Computed values

* Ru6RhAl7 (P4/mmm): PBEsol elastic tensor component C33 347.6 GPa, elastic tensor component C44 131.2 GPa, νH 0.275
* orthorhombic AlAgO2: HSE06 mean atomic volume 12.8 Å³/atom; vs observed: volume 12.73 Å³/atom (diffraction)
* (10-10) Zn6Pt3Ba2 surface (P-62m, No. 189), t_film = 6.8 Å: PBEsol γ_surf 0.76 J m⁻²
* Ga2Pt3Sr (P6/mmm, No. 191): r2SCAN elastic tensor component C44 62.39 GPa, νH 0.292, polycrystalline longitudinal sound velocity 4.365 km s⁻¹, transverse sound velocity vt of the polycrystalline aggregate 2.364 km s⁻¹, Debye temperature (elastic) 297.8 K
* (100) PdRb2H4 surface (P4_2/mnm, No. 136), t_film = 5.8 Å: HSE06 γ_surf 0.18 J m⁻²
* Au7Ca (Fm-3m, No. 225): r2SCAN unit-cell parameter a 8.383 Å
* mitrofanovite Pt3Te4, Se_Te defect (site 2 of 2), on 1 of 16 sublattice sites: rVV10 electronic density of states near the Fermi level (within about 0.4 eV) 0.373 states/eV per atom
* (100) Cs4TeHI surface (I4mm, No. 107), t_film = 11.3 Å: WC (remark: doubtful: it includes the strain energy of another functional's geometry) γ_surf 0.19 J m⁻²
* CuY2Se (R-3m, No. 166), Cu_Y[0] defect, 28-atom simulation cell, with respect to the elemental phases: r2SCAN+SOC ΔEf 2.30 eV
* (010) AlIr2Mg2 surface (Immm, No. 71), t_film = 5.6 Å: r2SCAN γ_surf 2.11 J m⁻²
* Ge2S3Se, sheet: r2SCAN+rVV10 valence band maximum below the vacuum level 6.14 eV
* CrNi7 (Fm-3m), neutral C interstitial, 32-atom cell, Ni-rich: BEEF-vdW (remark: doubtful: it includes the strain energy of another functional's geometry) ΔEf 1.23 eV